Simulation summary

| formula | symmetry | system | experimental value | functional | result |
|---|---|---|---|---|---|
| LaSeBr | P4/nmm | - | - | B3LYP | computed min. direct gap 2.044 eV |
| trigonal Mo₄S₅Se₃ | #156 | - | - | HSE06+D3(BJ) | computed min. direct gap 1.111 eV |
| RbCsSc2S4 | P-6m2 | - | - | WC | computed min. direct gap 2.484 eV |
| tetragonal MgTe (magnesium telluride) | #136 | - | MgTe (F-43m): band gap 3.6 eV | evGW@r²SCAN | computed min. direct gap 4.412 eV |
| monoclinic YNbO₄ (yttrium niobate) | #13 | P = 7.5 GPa | YNbO4 (C2/c) at ambient pressure: band gap 4.4 eV (transmittance) | HSE06 | computed min. direct gap 5.373 eV |
| rhombohedral Zn₅SSe₄ | #160 | - | ZnS0.2Se0.8 (P63mc): band gap 2.84 eV (nanostructure, UV-vis absorption edge) | DD-RSH-CAM | computed min. direct gap 3.006 eV |
| tetragonal LiGaSe₂ (lithium gallium selenide) | #122 | - | band gap 3.4 eV (powder, optical band gap) | CAM-B3LYP+SOC | computed min. direct gap 5.630 eV |
| In3AlNP3 | Cm | - | - | HSE06 | computed min. direct gap 0.188 eV |
| trigonal K₃HCl₂ | #164 | in the Rb₃HCl₂ lattice | - | HSE06 | computed min. direct gap 4.719 eV |
| scheelite-type SrMoO4 | I41/a | -0.75% biaxial strain in the (001) plane | - | sX-LDA | computed min. direct gap 5.060 eV |
| trigonal ZrTi₂Pt₃Si₃ | #156 | -2% (0001) biaxial strain | - | HSE06 | computed min. direct gap 2.232 eV |
| NaBiSe2 | R3m | - | - | HSE06 | computed min. direct gap 1.852 eV; directionally averaged hole effective mass (harmonic mean) 0.707 m0 |
| tetragonal SrCaHf₂N₄ | #99 | - | - | r²SCAN0 | computed min. direct gap 3.768 eV |
| KSbF6 | Fm-3m | - | - | DD-PBE0 | computed min. direct gap 13.28 eV |
| CaGaH5 | P21 | - | - | HSE06 | computed min. direct gap 4.114 eV |
| Cs2S | Fm-3m | - | - | WC | computed min. direct gap 2.946 eV |
| orthorhombic Mg₃ZnSe₄ | #38 | -1% (010) biaxial strain | - | WC | computed min. direct gap 2.027 eV |
| cubic LiYNiSi | #216 | - | - | TASK | computed min. direct gap 1.257 eV |
| tetragonal MgScNO | #123 | P = 6 GPa | - | WC | computed min. direct gap 0.745 eV |
| rhombohedral CaIn₂P₂ | #166 | - | - | LMBJ | computed min. direct gap 1.214 eV |
| trigonal GaAl₂P₂As | #156 | - | - | GW (G0W0@HSE06) | computed min. direct gap 2.904 eV |
| tetragonal LiZnPO₄ (lithium zinc phosphate) | #82 | - | - | PBEsol | computed min. direct gap 5.116 eV |
| monoclinic Be₂Ge₂BiSb₃ | #5 | - | - | HSE06 | computed min. direct gap 0.862 eV |
| orthorhombic Ga₂TaBiO₈ | #65 | in the Ga₂TaSbO₈ lattice | - | LDA | computed min. direct gap 0.576 eV |